Computed values

According to rSCAN, Ga (space group Fm-3m) has a D(E) averaged from about 0.4 eV below to about 0.4 eV above EF of 0.369 states/eV per atom.
At the DFT-PBEsol level, the neutral point defect Va_Si (site 3 of 9) in GeSi₉ (space group P1) (30-atom simulation cell) shows an average outward displacement of the defect's nearest neighbors of -0.346 Å and a max. displacement of host atoms of 0.458 Å.
According to DFT-PBEsol, the (0001) surface of A-type Y2O3 (space group P-3m1) (17.4 Å film) has an IP of 6.4 eV.
At the hybrid DFT (HSE06) level, N substituting for O (next to 1 Ti) in HfTiO4 (space group P21/m) (1 in 32) shows a theoretical energy of the lowest unoccupied state relative to the highest occupied state of 2.417 eV, a total magnetic moment per cell of 1 Bohr magnetons and a highest spin moment of any atom of 0.555 Bohr magnetons.
According to DFT-PBEsol, the (010) surface plane of distrontium cuprate (Sr₂CuO₃) (space group Immm) (8.0 Å thick) has an IP of 3.2 eV.
According to DFT-PBE, the point defect Ga_Pb (site 2 of 2) in SnPb₂Se₃ (space group C2/m) (x_Ga = 12.5%) has a theoretical energy of the lowest unoccupied state relative to the highest occupied state of 0.000 eV.
Experiment gives Cu2SnS3 (Cc) an ionisation energy of 5.18 eV (powder, photoemission yield spectroscopy). According to DFT-PBEsol, a monoclinic dicopper tin trisulfide(010) slab (11.4 Å thick) has an IP of 5.0 eV.
At the optB88-vdW level, a rock-salt manganese(II) oxide(001) slab (space group Fm3̄m) (8.7 Å thick) (remark: not the ground state) shows a D(E) averaged from about 0.2 eV below to about 0.2 eV above EF of 0.324 states/eV per atom, an electron spin polarization in an energy window around EF of 23.09 % and a highest spin moment of any atom of 4.553 Bohr magnetons.
Experiment gives bulk ZnSnO3 (R-3) an optical gap of 3.7 eV (at an unstated temperature, by optical absorption). At the DFT-PBE level, an ilmenite-type zinc metastannate(0001) slab (14.3 Å thick) shows a theoretical Eg (direct) of 1.736 eV.
At the DFT-PBEsol level, the (10-10) surface of LiGaS2 (space group P-3m1) (18.3 Å film) shows an electron affinity of 5.0 eV.
At the DFT-PBE level, the point defect S_Cl in a sheet of yttrium monochloride (YCl) (x_S = 5.56%) (remark: doubtful) shows a D(E) averaged from about 0.4 eV below to about 0.4 eV above EF of 1.083 states/eV per atom.
According to DFT-PBE, a Fe₂KAs₂(101) slab (space group I4/mmm) (3.6 Å thick) has a work function φ of 4.2 eV.
At the rVV10 level, NbMo2 (space group P-3m1) (remark: doubtful) shows a Fermi-surface average of vF of 7.390 10⁵ m/s.
At the MACE-MPA-0 (machine-learned potential) level, Al₂LuYO₆ (space group R3) shows an average volume per atom of 11 A^3/atom.
At the PBE0@PBE level, a GeSiO₄(010) slab (space group Cmmm) (9.2 Å thick) shows an IP of 9.3 eV.
In experiments on the (110) surface of GaAs (F-43m), the electron affinity is 4.07 eV (single crystal, (110) face, photoelectric threshold minus gap). At the DFT-PBE level, the (110) surface of zinc-blende GaAs (space group F-43m) (10.2 Å film) shows an electron affinity of 4.1 eV.
According to DFT-PBEsol, Al₂InSc₃Y₂N₈ (space group Pm) has a formation energy of -1.5 eV/atom.
At the PET-MAD-S 1.6 (machine-learned potential) level, Ti2WSi6 (space group C222) shows an average volume per atom of 14 A^3/atom.
According to DFT-PBEsol, the neutral point defect Va_K in potassium tetrachloropalladate(II) (K₂PdCl₄) (space group P4/mmm) (vs. pure elements, 28 atoms/cell) has an E_form of 4.5 eV.
According to DFT-PBEsol, the (100) surface of MgSiO3 (space group C2/m) (12.3 Å film) has an IP of 7.8 eV.
At the DFT (r2SCAN) level, a (100) film of RuCoGeSi (about 14 Å thick (on the ordered crystal's own axes), with Pd for the outermost Ge) shows a net magnetic moment μ of 0.4 μ_B/atom.
At the PET-OMat-S (machine-learned potential) level, RuNi2Si6 (space group Immm) shows a bulk modulus K of 159 GPa.
When bulk C (diamond, Fd-3m) is measured, the band gap is 5.4 eV (298 K). According to GLLB-SC, the (110) surface of C (space group Fd-3m) (7.5 Å film, hydrogen-capped) has a theoretical band gap of 5.3 eV.
At the PBE+D3 level, the (111) surface of Au3Cu (space group Pm-3m) (6.9 Å film) (remark: doubtful: it includes the strain energy of another functional's geometry) shows a surface energy per unit area of 1.6 J m⁻².
At the r²SCAN+D3(BJ) level, the point defect Si_Sb in paraelectric antimony sulfoiodide (space group Pnma) (on 1 of 8 sublattice sites) shows a substitutional energy of 0.7 eV.
When WSi2 (I4/mmm) is measured, the volume is 13.48 Å³/atom (diffraction). At the DFT-PBEsol level, C11b tungsten disilicide shows an average volume per atom of 13 A^3/atom.
According to DFT (r2SCAN), a freestanding sheet of Al₃Ga₂InTe₆ (remark: doubtful) has an IP of 5.3 eV.
According to LDA (VWN), a (001)-oriented film of Pd₂Co₃ (~8 Å slab cut parallel to {210} of the cubic parent structure, with Cu occupying the outermost Pd sites) has a D(E) averaged from about 0.2 eV below to about 0.2 eV above EF of 1.185 states/eV per atom, an electron spin polarization in an energy window around EF of -71.17 % and a highest spin moment of any atom of 1.814 Bohr magnetons.
According to r²SCAN+D4, Zn₂Ga₂InAlO₈ (space group C2/m) has a Voigt–Reuss–Hill shear modulus of 85.97 GPa, a Hill-averaged Young's modulus of 223.9 GPa, a largest normal-mode wavenumber at the simulation cell's Brillouin-zone center of 694.5 cm^-1, a mixing enthalpy with respect to Imma InGaZnO₄ and Imma AlGaZnO₄ of 16.78 meV/atom, a Voigt-Reuss-Hill Poisson ratio ν_VRH of 0.302 and a vL (polycrystal) of 7.079 km/s.
At the DFT-PBE level, RhRu₃ (space group P6̄m2) (-0.5% biaxial strain in the (0001) plane) shows a D(E) averaged from about 0.4 eV below to about 0.4 eV above EF of 0.945 states/eV per atom.
At the HSE03 level, AuLaO₂ (space group R3̄m) shows a theoretical band gap of 3.6 eV.
According to DFT-PBEsol, a (001)-oriented film of lead selenide (PbSe) (slab thickness of about 9 Å) has an electron affinity of 3.8 eV.